First-principles data

We ran PET-OMat-S (machine-learned potential) on ZrVN₂ (space group P6̄m2, No. 187) and found that its bulk elastic modulus is 252 GPa.
We ran MACE-MPA-0 (machine-learned potential) on CdZn₃O₄ (space group Cm, No. 8) and found that its bulk elastic modulus is 114 GPa.
When Cd₃SeTe₂ (space group P3m1, No. 156) is calculated with PET-OMat-S+D3(BJ) (machine-learned potential), the bulk elastic modulus is 42 GPa.
We ran PET-OMAD-S+D3(BJ) (machine-learned potential) on CuAu-I ordered InGaAs2 (space group P-4m2) and found that its bulk elastic modulus is 63 GPa.
We ran PET-OMat-S (machine-learned potential) on Pd4GeSi (space group C2/m) (remark: doubtful) and found that its bulk elastic modulus is 141 GPa.
When CoCu (space group P3̄m1, No. 164) is calculated with MACE-MPA-0 (machine-learned potential), the bulk elastic modulus is 159 GPa.
We ran MACE-MPA-0 (machine-learned potential) on Cd6S5Se (space group Cm) and found that its bulk elastic modulus is 49 GPa.
We ran GGA-PBEsol on NaLaZr₂O₆ (space group P4/mmm, No. 123) and found that its bulk elastic modulus is 168 GPa.
When Y2AuAgSb4 (space group P-4m2) is calculated with PET-OMat-S (machine-learned potential), the bulk elastic modulus is 67 GPa.
When FeNi3B4 (space group Pm) is calculated with PET-OMat-S (machine-learned potential), the bulk elastic modulus is 263 GPa.
We ran PET-MAD-S 1.6 (machine-learned potential) on PbCuPF (space group P4/mmm, No. 123) and found that its bulk elastic modulus is 64 GPa.
We ran PET-OMat-S (machine-learned potential) on PtBi₄ (space group P4/nbm, No. 125) and found that its bulk elastic modulus is 65 GPa.
We ran MACE-MPA-0 (machine-learned potential) on YAgOTe (space group P3m1, No. 156) (remark: doubtful: it relaxed to a cell whose proportions differ from the given one's by over 8%) and found that its bulk elastic modulus is 56 GPa.
When VMoN2 (space group R-3m) is calculated with PET-OMAD-S (machine-learned potential), the bulk elastic modulus is 320 GPa.
When HfZr2Nb2N5 (space group I4mm) is calculated with SevenNet-l3i5 (machine-learned potential), the bulk elastic modulus is 267 GPa.
When NbTaN2 (space group P-6m2) is calculated with MACE-MPA-0 (machine-learned potential), the bulk elastic modulus is 341 GPa.
We ran MACE-MPA-0 (machine-learned potential) on CSi₃ (space group R3̄m, No. 166) and found that its bulk elastic modulus is 89 GPa.
When InGaS₂ (space group P3m1, No. 156) is calculated with MACE-MPA-0+D3(BJ) (machine-learned potential), the bulk elastic modulus is 30 GPa.
We ran PET-OMAD-S (machine-learned potential) on Au₅Ag₂ (space group R3̄m, No. 166) and found that its bulk elastic modulus is 147 GPa.
We ran MACE-MPA-0 (machine-learned potential) on MgAgAs-type ScAuSn and found that its bulk elastic modulus is 82 GPa.
When Pb₅C₄Ge (space group R3m, No. 160) is calculated with PET-OMAD-S (machine-learned potential), the bulk elastic modulus is 72 GPa.
In the lab, Ag (Fm-3m) shows a bulk modulus of 101 GPa. When Ag is calculated with LDA, the bulk elastic modulus is 139 GPa.
We ran r²SCAN on Li₆BiAs (space group P4/mmm, No. 123) and found that its bulk elastic modulus is 35 GPa.
We ran GGA-PBEsol on GaInAsSb (space group Pmm2) and found that its bulk elastic modulus is 53 GPa.
When In₃ClBr₂ (space group P6̄m2, No. 187) is calculated with LDA, the bulk elastic modulus is 20 GPa.
When YGa₂Al₃N₆ (space group Cm, No. 8) is calculated with PET-OMat-S (machine-learned potential), the bulk elastic modulus is 160 GPa.
We ran GFN1-xTB (tight binding) on In₃P₂As (space group Imm2, No. 44) and found that its bulk elastic modulus is 62 GPa.
When PbHfO₂S (space group P4/mmm, No. 123) (under an applied pressure of 3 GPa) is calculated with LDA, the bulk elastic modulus is 155 GPa.
We ran GFN1-xTB (tight binding) on InGaAlAs₃ (space group P3m1, No. 156) and found that its bulk elastic modulus is 60 GPa.
When WAs (space group I4₁md, No. 109) is calculated with GGA-PBE, the bulk elastic modulus is 202 GPa.
When SnSiO₄ (space group P4̄2₁m, No. 113) is calculated with rigid-ion Morse (force field), the bulk elastic modulus is 250 GPa.
We ran SevenNet-l3i5 (machine-learned potential) on InGa₂N₃ (space group P6₃mc, No. 186) and found that its bulk elastic modulus is 150 GPa.